Calculated properties

According to PBEsol, a nanosheet of GaIn₅Se₆ (remark: doubtful) has an ionisation energy of 5.89 eV.

At the RPBE level, the monoclinic In₅AlAs₆ (010) surface (Cm) (6.4 Å thin film) shows an ionisation energy of 4.83 eV.

According to r2SCAN, the scheelite lanthanum orthoniobate (001) surface (11.7 Å thin film) has an ionisation energy of 7.16 eV.

According to PBE, the (010) surface of Bi2Sb2S3Te3 (Cm) (6.2 Å film) (remark: doubtful: the cell's symmetry or starting geometry may have kept it from a lower structure) has an ionisation energy of 4.64 eV.

At the WC level, the zinc blende aluminum monophosphide (110) surface (F4̄3m) (7.8 Å thin film) shows an ionisation energy of 5.76 eV.

According to PBE, the cubic AgBa₂Sb (110) surface (Fm3̄m) (14.8 Å thin film) has an ionisation energy of 2.95 eV.

At the LAK level, a (100)-oriented film of ZnMg₄O₅ (~9 Å thick ({211} of the parent cubic lattice), outermost Mg replaced by Sn) shows an ionisation energy of 5.42 eV.

According to PBE, the (110) surface of anatase TiO2 (I41/amd) (6.7 Å film) has an ionisation energy of 6.50 eV. Measurements on TiO2 (anatase, I41/amd) find an ionisation energy of 7.3 eV (valence band maximum relative to vacuum).

At the HSE06@PBE level, the (111) surface of Li2O (Fm-3m) (21.4 Å film) shows an ionisation energy of 5.23 eV.

At the rVV10 level, the (110) surface of LiInO2 (I41/amd) (7.7 Å film) shows an ionisation energy of 5.38 eV.

According to LDA, the (110) surface plane of cubic CdSe (cadmium(II) selenide) (Fm3̄m) (4.0 Å thin film) has an ionisation energy of 5.27 eV. In the lab, CdSe (phase not stated) shows an ionisation energy of 6.62 eV (single crystal, (110) face, 1x1 surface).

According to LDA, the monoclinic hafnium(IV) oxide (001) surface (P2₁/c) (13.2 Å thin film) has an ionisation energy of 7.42 eV.

According to PBE, the (100) surface plane of stishovite (silicon(IV) oxide) (P4₂/mnm) (8.5 Å thin film) has an ionisation energy of 8.61 eV. As measured, SiO2 (amorphous) has an ionisation energy of 9.4 eV.

At the HSE06 level, the trigonal AlBN₂ (112̄0) surface (P3m1) (8.6 Å thin film) shows an ionisation energy of 5.91 eV.

According to vdW-DF-cx, a nanosheet of monoclinic BiSbSe₂Te (C2/m) (1L) has an ionisation energy of 5.74 eV.

At the r²SCAN+rVV10 level, the monoclinic TiGe₂O₆ (001) surface (C2) (17.3 Å thin film) shows an ionisation energy of 8.75 eV.

According to r2SCAN, the (100) surface of Pb3CdTe4 (C2/m) (7.3 Å film) has an ionisation energy of 4.30 eV.

At the PBE level, the trigonal GaBP₂ (112̄0) surface (P3m1) (7.0 Å thin film) shows an ionisation energy of 5.16 eV.

According to r2SCAN, the monoclinic GaAlIn₂P₄ (010) surface (Cm) (8.1 Å thin film) has an ionisation energy of 5.65 eV.

According to PBEsol, the orthorhombic TiGeO₄ (010) surface (Cmmm) (6.4 Å thin film) has an ionisation energy of 7.89 eV.

At the PBE level, the trigonal Al₃InSc₂N₆ (101̄0) surface (P31m) (4.9 Å thin film) shows an ionisation energy of 4.33 eV.

At the r2SCAN level, the trigonal PdRb₂C₂ (112̄0) surface (P3̄m1) (5.3 Å thin film) shows an ionisation energy of 1.42 eV.

At the PBEsol level, the trigonal AlGaN₂ (112̄0) surface (P3m1) (9.4 Å thin film) shows an ionisation energy of 5.87 eV.

According to PBE, the (112̄0) surface plane of AlN (aluminium nitride) (6.3 Å thin film) has an ionisation energy of 5.83 eV. When AlN (P63mc) is measured, the ionisation energy is 9.5 eV (air-exposed epitaxial film, unchanged after sputter and anneal, synchrotron ARUPS).

According to r2SCAN, the (001) surface plane of cubic InAs (indium monoarsenide) (Pa3̄) (7.5 Å thin film) (remark: doubtful: the cells may differ in a second way, such as a distortion that only some of them made, so their differences needn't come from the stated change) has an ionisation energy of 5.37 eV. Experiment gives InAs (F-43m) an ionisation energy of 5.3 eV (photoemission threshold).

At the r²SCAN+D3(BJ) level, the tetragonal Li₂ClF (110) surface (P4/mmm) (16.5 Å thin film) shows an ionisation energy of 7.94 eV.

According to RPBE, the tetragonal LiBGeO₄ (100) surface (I4̄) (6.8 Å thin film) has an ionisation energy of 6.96 eV.

According to HSE06, the rhombohedral TiSiC₂ (112̄0) surface (R3m) (9.5 Å thin film) has an ionisation energy of 4.68 eV.

At the r2SCAN level, a nanosheet of rhombohedral MgGeBr₆ (R3) (number of layers: 2) shows an ionisation energy of 7.43 eV.

According to PBEsol, the tetragonal Ga₃P₂As (100) surface (I4̄m2) (5.8 Å thin film) has an ionisation energy of 5.19 eV.

According to HSE06@PBE, the orthorhombic Al₃Ga₂P₂As₃ (100) surface (Imm2) (4.0 Å thin film) has an ionisation energy of 6.07 eV.

According to HSEsol, the (010) surface of Ge2SSe (Cm) (3.8 Å film) has an ionisation energy of 5.45 eV. When Ge2SSe (alloy, Pnma) is measured, the ionisation energy is 5.6 eV (XPS).